DFT results

Crystal & Symmetry & System & Functional & Remark & Result & experiment \\
\hline
K$_2$NbO$_6$Ta & P4mm, No. 99 & +1% (001) biaxial strain & DFT-PBE & - & volume 13 Å³ per atom & - \\
NbS$_4$Sn & P$\bar{3}$m1, No. 164 & - & PBE+D3(BJ) & without LO-TO splitting & highest phonon wavenumber at q = 0 (without LO–TO splitting) 376 cm⁻¹ & - \\
ordered Sc$_{0.5}$In$_{0.5}$N & R$\bar{3}$m, No. 166 & - & optB88-vdW & without LO-TO splitting & highest phonon wavenumber at q = 0 (without LO–TO splitting) 566 cm⁻¹ & - \\
trigonal Se & P3221 & - & r2SCAN+D3(BJ) & - & calculated E$_g$ 1.1 eV & band gap = 1.79 eV \\
SSe$_3$Te$_2$Zr$_3$ & - & 2D form & DFT (r2SCAN) & - & electron affinity χ 4.9 eV & - \\
S$_2$Sn & I$\bar{4}$2d, No. 122 & - & mBJ & - & calculated minimum direct band gap 2.858 eV & S2Sn (CdI2 type, P-3m1): smallest direct gap = 2.88 eV (single crystal, forbidden direct transitions, optical absorption) \\
Al$_3$Co & Pm$\bar{3}$m, No. 221 & - & EAM (force field) & - & G$_{VRH}$ 33.49 GPa; E$_{Hill}$ 88.07 GPa; elastic modulus C$_{11}$ 102.1 GPa; elastic modulus C$_{12}$ 67.89 GPa; elastic modulus C$_{44}$ 52.39 GPa; Poisson's ratio (Voigt–Reuss–Hill average) 0.315 & - \\
hexagonal La$_2$O$_3$ & - & -2% (0001) biaxial strain & PET-MAD-S 1.6 (machine-learned potential) & - & energy difference ΔE with respect to the unstrained lattice 10.26 meV per atom; average of the two in-plane principal stresses (tension taken as positive) -5.233 GPa & - \\
ordered TiSi$_{0.25}$Ge$_{0.75}$ & Cm, No. 8 & - & r2SCAN+rVV10 & - & volume 17 Å³ per atom & - \\
Al$_4$Ni$_3$ & C2/m, No. 12 & - & PET-OMAD-S (machine-learned potential) & - & volume 14 Å³ per atom & - \\
ordered Ba$_{0.75}$Sr$_{0.25}$O & Pm$\bar{3}$m, No. 221 & uniaxially strained by +3% along [001] & DFT-PBE & - & density 5.590 g/cc; average nearest-neighbor distance 2.722 Å; d$_{min}$(O–first shell) 2.722 Å; longest O bond length in the first coordination shell 2.825 Å; mean lateral strain ε$_{lat}$ -0.752 % & - \\
Fe$_2$PdPt & C2/m, No. 12 & - & SevenNet-0 (machine-learned potential) & without LO-TO splitting & highest phonon wavenumber at q = 0 (without LO–TO splitting) 234 cm⁻¹ & - \\
HfWAlC & P-6m2 & at 2 GPa & DFT-PBEsol & - & unit-cell edge length a 3.095 Å; cell length c 13.79 Å; density 11.65 g/cc; average nearest-neighbor distance 2.328 Å; d$_{min}$(Al–first shell) 2.768 Å; longest Al bond length in the first coordination shell 3.095 Å & - \\
eta-Cu$_2$In & - & pressurized to 5 GPa & DFT (r2SCAN) & - & volume 14 Å³ per atom & - \\
As$_5$GaIn$_6$Sb$_2$ & R3m, No. 160 & - & DFT-PBEsol & - & density 5.587 g/cc; average nearest-neighbor distance 2.627 Å; unit-cell edge length a 4.354 Å; cell length c 74.79 Å; average distance from the Sb site to its 4 nearest neighbors 2.768 Å & - \\
Hf3GeO8 & Cmmm & at 6 GPa & DFT (r2SCAN) & - & longest O bond length in the first coordination shell 2.526 Å; volumetric strain -2.155 % & - \\
GeRhSnTe$_6$V & - & 2D form & DFT-PBE & doubtful & work function φ 4.8 eV & - \\
wurtzite AlAs & - & - & PET-OMAD-S (machine-learned potential) & - & softest optical mode frequency at q = 0 (negative if unstable) 63.18 cm⁻¹ & - \\
Co$_4$FeNi & P3m1, No. 156 & +1% (0001) biaxial strain & SevenNet-0 (machine-learned potential) & - & volume 11 Å³ per atom & - \\
wurtzite InN & - & -1.5% (0001) biaxial strain & MACE-MPA-0 (machine-learned potential) & - & volume 16 Å³ per atom & unstrained InN (P63mc): volume = 15.39 Å³/atom (diffraction) \\
MnS & R$\bar{3}$m, No. 166 & - & DFT (LDA) & - & maximum site-projected spin moment 4.290 μB & MnS (α, Fm-3m): ordered moment = 5 μB (for Mn, 4.2 K) \\
orthorhombic Ca$_2$Si & - & uniaxially strained by -3% along [010] & WC & - & calculated minimum direct band gap 0.344 eV & unstrained Ca2Si (Pnma): band gap = 0.9 eV (298 K) \\
ordered Sc$_{0.5}$Ga$_{0.5}$N & R$\bar{3}$m, No. 166 & - & DFT (r2SCAN) & - & calculated E$_g$ 1.9 eV & - \\
C$_3$TaWZr & P3m1, No. 156 & - & DFT-PBEsol & - & unit-cell edge length a 3.165 Å; cell length c 7.748 Å; density 12.15 g/cc; average nearest-neighbor distance 2.216 Å & - \\
ordered In$_{0.75}$Ga$_{0.25}$Sb & P$\bar{4}$3m, No. 215 & - & DFT-PBEsol & doubtful & empirically estimated Vickers hardness 2.217 GPa; polycrystalline longitudinal sound velocity 3.377 km/s; transverse sound velocity v$_t$ of the polycrystalline aggregate 1.612 km/s; elastic Debye temperature θ$_D$ 168.1 K & - \\
AgCu2N & P4/mmm & - & PET-OMat-S (machine-learned potential) & - & G$_{VRH}$ 31.35 GPa; E$_{Hill}$ 84.83 GPa; elastic modulus C$_{11}$ 235.2 GPa; elastic modulus C$_{12}$ 55.93 GPa; elastic modulus C$_{13}$ 32.27 GPa; elastic modulus C$_{33}$ 169.4 GPa & - \\
LiNaSb$_2$Se$_4$ & Pmm2, No. 25 & - & DFT-PBEsol & - & volume 24 Å³ per atom & - \\
Sr3Mg3N4 & P2/m & - & DFT-PBE & doubtful & D(E) averaged from about 0.2 eV below to about 0.2 eV above E$_F$ 0.036 states/eV per atom & - \\
GaLa$_2$O$_6$Ti & P4/mmm, No. 123 & - & DFT-PBEsol & - & ΔH$_f$ -3.0 eV per atom & - \\
CaN$_2$RbSc & P$\bar{4}$m2, No. 115 & - & MACE-MPA-0 (machine-learned potential) & without LO-TO splitting & highest phonon wavenumber at q = 0 (without LO–TO splitting) 499 cm⁻¹ & - \\
Hf$_2$InNaSe$_6$ & Amm2, No. 38 & pressurized to 4 GPa & DFT-PBEsol & - & volume 24 Å³ per atom & - \\
ReSTe & P$\bar{6}$m2, No. 187 & pressurized to 8 GPa & DFT (LDA) & - & D(E) averaged from about 0.2 eV below to about 0.2 eV above E$_F$ 0.785 states/eV per atom; maximum site-projected spin moment 0.000 μB & - \\